- AlBSb2, sheet: HSE06@PBE ionization potential 5.05 eV
- ZrSiC2 (No. 156): PBE (remark: doubtful) reciprocal of the direction-averaged inverse hole effective mass 1.182 m_e
- Zr2Ti2VN5 (No. 166), (0001) plane strained biaxially by +0.8%: PBEsol strain perpendicular to the (0001) plane -0.692 %
- Sr2NbTiO6 (P4/mmm): PW91 cell volume per atom 12.8 A^3/atom
- zinc-blende Si0.5Ge0.5, (001) plane strained biaxially by -0.75%: GFN1-xTB (tight binding) E_strained − E_unstrained 0.954 meV atom⁻¹, half-trace of the in-plane stress tensor (compression negative) -0.890 GPa
- KCr3O8 (No. 12), uniaxially strained by -1% along [001]: LDA (remark: doubtful: the gap is so narrow that the bands may be crossed or inverted) calculated bandgap 0.09 eV
- BaSrZrSnO6 (No. 216), uniaxial ε_[001] = +3%, ε⊥ = 0: revPBE calculated lowest direct band-gap energy E_dir 4.007 eV
- Cs2YAsSe (P-6m2), +2% biaxial strain in the (0001) plane, other dimensions held: PBE0 (remark: doubtful: the step to a band edge, which was taken from another method's bands, may not hold here) calculated bandgap 1.12 eV
- NiPdSi2 (No. 4), under 12 GPa: PBEsol a-axis lattice constant 4.408 Å, b lattice parameter 4.777 Å, unit-cell parameter c 4.528 Å, density 7.715 g cm⁻³, ⟨dNN⟩ 2.364 Å, min. Ni–1NN distance 2.356 Å
- LuF3 (P-3m1), -3.6% uniaxial strain along [0001], other dimensions held: HSE06@PBE calculated bandgap 9.89 eV
- Ho3Fe2Ni (No. 164): PBE cell volume per atom 19.2 A^3/atom
- NaCsGeF6 (No. 216): r2SCAN calculated bandgap 6.74 eV
- Y2ZnP2Br2 (R3m), on the lattice of Y2CdP2Br2: r2SCAN ⟨dNN⟩ 2.614 Å, avg. 1NN shell distance (Zn site) 2.393 Å
- B2 MgAg, uniaxially strained by -1.5% along [110]: PBE+SOC wavenumber of the lowest-lying optical phonon at the Brillouin zone centre (negative if imaginary) 205.2 1/cm
- LiBiI4 (No. 74), (001) plane strained biaxially by +0.5%: PBE E_strained − E_unstrained 0.079 meV atom⁻¹, half-trace of the in-plane stress tensor (compression negative) 0.081 GPa
- Bi4PO4I (No. 12): PBEsol min. O–1NN distance 2.215 Å, first-shell O bond distance (max.) 2.415 Å
- alpha-B, (10-10) plane strained biaxially by -0.8%: PBEsol ε(0) 9.7; vs expt.: unstrained B (phase not stated): static permittivity = 12 (approximate value)
- PbHf3O4H6 (No. 225), under 12 GPa: PBEsol a-axis lattice constant 10.28 Å, density 9.942 g cm⁻³, ⟨dNN⟩ 2.035 Å
- Bi2TeSe (P3m1), -1.5% uniaxial strain along [1-100]: PBE+D3(BJ) (remark: doubtful: the gap is so narrow that the bands may be crossed or inverted) calculated bandgap 0.10 eV
- CuZnAlBi2 (No. 47): PBE density 8.020 g cm⁻³, ⟨dNN⟩ 2.758 Å, a-axis lattice constant 3.104 Å, b lattice parameter 3.989 Å, unit-cell parameter c 9.596 Å, mean Bi-site bond distance (CN = 6) 3.037 Å
- TlSe-type TlInS2 (No. 140), shear strain of +1.5% between the [001] and [100] directions: HSE06@PBE calculated lowest direct band-gap energy E_dir 1.422 eV; vs expt.: unstrained TlInS2 (monoclinic layered, C2/c): smallest direct gap = 2.28 eV (300 K, optical measurements)
- Sb2GeO5 (No. 36): PBE (remark: doubtful: it includes the strain energy of another functional's geometry) E_f -1.38 eV/atom
- IrPtNiAl3 (No. 99): PET-OMat-S (machine-learned potential) cell volume per atom 13.5 A^3/atom
- ordered MnS0.5Se0.5 (No. 166), (11-20) plane strained biaxially by +3.6%: PBEsol (remark: not the ground state) average DOS within approximately ±0.2 eV of the Fermi level 0.581 states/eV per atom, mean Fermi velocity ⟨vF⟩ 4.683 10⁵ m/s, spin polarization near the Fermi level -13.81 %, largest local spin magnetic moment μ_spin 3.855 μ_B, E_strained − E_unstrained 15.26 meV atom⁻¹, half-trace of the in-plane stress tensor (compression negative) 4.140 GPa
- VW3MoC4N (No. 8), uniaxially strained by +1.5% along [100]: PBEsol average DOS within approximately ±0.2 eV of the Fermi level 0.164 states/eV per atom, E_strained − E_unstrained 5.357 meV atom⁻¹, uniaxial stress (+ tensile, − compressive) 11.57 GPa
- ScGa2AlO6 (R3): PBEsol density 5.186 g cm⁻³, ⟨dNN⟩ 1.924 Å, a-axis lattice constant 5.042 Å, unit-cell parameter c 13.41 Å, mean Ga-site bond distance (CN = 6) 2.012 Å
- ordered Hg0.5Zn0.5S (No. 3), uniaxially strained by +1.2% along [001]: PBEsol reciprocal of the direction-averaged inverse hole effective mass 0.715 m_e, E_strained − E_unstrained 0.596 meV atom⁻¹, uniaxial stress (+ tensile, − compressive) 0.843 GPa
- CuAlSiSe4 (Aem2): LDA (remark: doubtful: it includes the strain energy of another functional's geometry) relative energy E_rel (reference: I-4 ordering) 107.6 meV atom⁻¹
- TiSnSSe3, sheet, uniaxial Δa/a0 = +1%, with a the shortest lattice vector: PET-OMAD-S (machine-learned potential) wavenumber of the lowest-lying optical phonon at the Brillouin zone centre (negative if imaginary) 51.41 1/cm
- tetragonal CaTiO3 perovskite: RPBE cell volume per atom 11.8 A^3/atom; vs expt.: volume = 11.76 Å³/atom (298 K, diffraction)
- Mg2GeO4 (No. 164), uniaxially strained by +1.6% along [11-20]: rigid-ion Morse (force field) cell volume per atom 11.5 A^3/atom; vs expt.: unstrained Mg2GeO4 (Fd-3m): volume = 10.01 Å³/atom (diffraction)
- Ni4N (No. 215): PET-OMat-S (machine-learned potential) elastic modulus C11 177.4 GPa, elastic modulus C12 177.6 GPa, elastic modulus C44 -2.09 GPa